C6H2Br2ClF (P21/c): calculated and measured properties

Volume: lab: 15.79 Å³/atom (173 K, diffraction) | calculated: r²SCAN+rVV10 15.13 Å³/atom